Within HSE06@PBE, the (11-20) surface of LaYO3 (space group P3m1, No. 156) (9.5 Å film) is found to have a VBM depth below vacuum of 5.27 eV.
The (11-20) surface of PbSi9 (space group R3m, No. 160) (5.9 Å film) was studied in LDA, where its VBM depth below vacuum equals 4.35 eV.
A (11-20)-oriented slab of InAl2N3 (about 10 Å thick (on the ordered crystal's own axes)) was studied in HSE06@PBE, where its VBM depth below vacuum equals 6.02 eV.
Within r²SCAN, the (11-20) surface of CdZnS2 (space group R3m, No. 160) (5.9 Å film) is found to have a VBM depth below vacuum of 6.17 eV.
Within GGA-PBEsol, the (100) surface of BaScO2I (space group Cmcm) (6.0 Å film) is found to have a VBM depth below vacuum of 6.02 eV.
Within GGA-PBE, the (010) surface of In2ScAlN4 (space group Cm, No. 8) (6.9 Å film) is found to have a VBM depth below vacuum of 4.92 eV.
Measurements on PbTe (Fm-3m) find an ionisation energy of 5 eV (sum of gap and electron affinity). Within r2SCAN+rVV10, the (110) surface of PbTe (space group Fm-3m) (9.0 Å film) is found to have a VBM depth below vacuum of 4.92 eV.
The (11-20) surface of w-BN (space group P63mc, No. 186) (6.4 Å film) was studied in GGA-PBEsol, where its VBM depth below vacuum equals 6.52 eV.
Within HSE06@PBE, the (110) surface of C (space group Fd-3m, No. 227) (15.1 Å film, hydrogen-capped) is found to have a VBM depth below vacuum of 3.55 eV.
Within rev-vdW-DF2, a freestanding sheet of W2S3Se (space group Pm, No. 6) (2 layers) (remark: doubtful) is found to have a VBM depth below vacuum of 4.73 eV.
In the lab, GeSe (orthorhombic (GeS-type, Pnma)) shows an ionisation energy of 5.47 eV (photoemission). A freestanding sheet of orthorhombic GeSe (2 layers) was studied in rev-vdW-DF2, where its VBM depth below vacuum equals 4.70 eV.
Within LDA, a freestanding sheet of In2SeS (space group R3m, No. 160) (3 layers) (remark: doubtful) is found to have a VBM depth below vacuum of 5.69 eV.
Within GGA-PBE, the (11-20) surface of GaAlN2 (space group R3m) (9.4 Å film) is found to have a VBM depth below vacuum of 5.70 eV.
Experiment gives AlAs (F-43m) an ionisation energy of 6 eV. Within HSEsol, the (110) surface of zinc-blende AlAs (8.1 Å film) is found to have a VBM depth below vacuum of 5.88 eV.
A freestanding sheet of Bi3SbAs2Se3Te6 was studied in r²SCAN (remark: doubtful), where its VBM depth below vacuum equals 5.65 eV.
Within LDA, the (010) surface of Pb2ZrTiO6 (space group Amm2) (8.0 Å film) is found to have a VBM depth below vacuum of 5.29 eV.